Simulation summary

1. CrB-type ZrPt: optB86b-vdW atomic volume 19 Å3/atom; vs measured: ZrPt (Pm-3m): volume 18.13 Å³/atom (diffraction)
2. Li3VS4 [I-42m]: DD-RSH-CAM computed DD-RSH-CAM minimum direct gap minus fundamental gap 0.09 eV
3. LiNiNbO4 [P4322], (110) surface: r2SCAN+U ionisation energy 6.2 eV
4. RuMo2Se4 [P-1]: DD-r2SCANH with spin-orbit coupling computed bandgap 0.7 eV; vs measured: RuMo2Se4 (Chevrel phase, R-3): band gap 1.3 eV
5. La3TiO [Pm-3m]: r2SCAN+rVV10 enthalpy of formation -1.1 eV/atom
6. Mg2NbN3 [C2/c]: HSE06 largest eigenvalue of the κl tensor at 300 K (HSE06 + BTE) 31.86 W/m·K, HSE06 isotope effect P = κ_pure/κ_nat − 1 on the lattice thermal conductivity at 300 K 1.21 %
7. MgCdGe2P4 [I-4]: evGW0 from r2SCAN evGW0 direct band gap 2.36 eV
8. MgFeGaO4 [P4122]: r²SCAN computed bandgap 1.3 eV